First-principles data

crystal & symmetry & functional & volume per atom [Å³/atom] & measured \\
\hline
PbCuIrO5 & C2/c & DFT (r2SCAN) & 13.1 & - \\
YNi4Zn8 & I4/mmm & DFT (r2SCAN) & 13.7 & - \\
RhBiSb & P21/c & DFT (r2SCAN) & 23.5 & - \\
TaNb2Zn & P4mm & DFT (r2SCAN) & 17.0 & - \\
MgHfPt2Al2 & P-3m1 & DFT (r2SCAN) & 16.5 & - \\
Co4(C2O4)(PO4)2·2H2O & P21/c & r²SCAN+U+rVV10 & 9.8 & volume 10.10 Å³/atom (293 K, diffraction) \\
C14H20O2 & P-1 & r²SCAN+rVV10 & 8.2 & - \\
Pd6AgZn & C2/m & DFT (r2SCAN) & 15.0 & - \\
FeV2S4 & P1 & DFT (r2SCAN) & 16.6 & - \\
Mn2Ti2O5Br2 & I4/mmm & r²SCAN+U+rVV10 & 15.9 & - \\
ZnSbF7 & Imma & DFT (r2SCAN) & 15.8 & - \\
Hf2Au6Ga & C2/m & DFT (r2SCAN) & 18.0 & - \\
BaMgAu2 & Pnma & DFT (r2SCAN) & 26.6 & - \\
Tl2ZnVF6 & Fm-3m & r²SCAN+U & 14.4 & - \\
KMnRhCl6 & P312 & r²SCAN+U+rVV10 & 26.2 & - \\
Na3Mn2Cl8 & C2/m & r²SCAN+U+rVV10 & 23.1 & - \\